At the r2SCAN level, NaHg4F5 in Pmn21 shows a calculated density of 8.88 g/cm^3, an E_hull (compound itself excluded from the hull) of 50 meV/atom and an E_coh of 2.36 eV atom⁻¹.
At the r2SCAN+rVV10 level, CsHgCl3 in I4/mcm, tetragonal shows a cell volume per atom of 30.1 Å3/atom. In the lab, CsHgCl3 (P21/c) shows a volume of 31.11 Å³/atom (diffraction).
At the PBEsol level, ZrTiAs in P-62m, hexagonal shows a cell volume per atom of 17.2 Å3/atom.
At the r2SCAN+rVV10 level, Li5Fe3S7 in R3, rhombohedral shows a cell volume per atom of 19.0 Å3/atom.
At the r2SCAN+U level, FePdF6 in P-1 shows a magnetic moment of 0.12 μB/atom.
At the r2SCAN level, LaRu3SiB in P-6m2 shows a calculated density of 8.79 g/cm^3, an E_hull (compound itself excluded from the hull) of 99 meV/atom, an E_coh of 6.15 eV atom⁻¹ and a Fermi-level density of states of 0.61 per eV per atom.
At the r2SCAN level, Zr3Te3SeS in R-3m, rhombohedral shows a magnetic moment of 0.00 μB/atom.
At the r2SCAN level, CsAgC2 in P4/mmm, tetragonal shows a calculated density of 3.61 g/cm^3, an E_hull (compound itself excluded from the hull) of 366 meV/atom and an E_coh of 4.37 eV atom⁻¹.
According to PBEsol, Na3W2Mo2O13 in I4/mmm, tetragonal has a magnetic moment of 0.00 μB/atom.
According to PBEsol+DMFT at 600 K, paramagnetic, YFe(BO3)2 in R32 (double counting: following, kelvin: 600) has a charge gap of the paramagnetic DMFT solution of 4.2 eV, a largest PM-state long-lived site magnetic moment along one axis calculated with DMFT of 4.7 μB and a maximum root-mean-square z component of the instantaneous local moment in DMFT of 4.77 μB.
According to r2SCAN+rVV10, NaSnS2 in R-3m has a calculated density of 3.95 g/cm^3, an E_hull (compound itself excluded from the hull) of 88 meV/atom, an E_coh of 3.52 eV atom⁻¹ and a Fermi-level density of states of 0.55 per eV per atom.
At the a Pourbaix diagram (r2SCAN, with tabulated energies of ions and oxides) level, SrCu3Mn4O12 in Im-3 shows a max. dissolved or volatilized atom fraction (O and H not counted, pH 14, E = 0.6 to 1.5 V) of 100 %, a volume ratio of oxygen-containing solid products to the parent phase at its least stable potential between 0.6 and 1.5 V at pH 14 of 0.0 and a maximum aqueous decomposition free energy ΔG_pbx between 0.6 and 1.5 V at pH 14 of 0.14 eV atom⁻¹.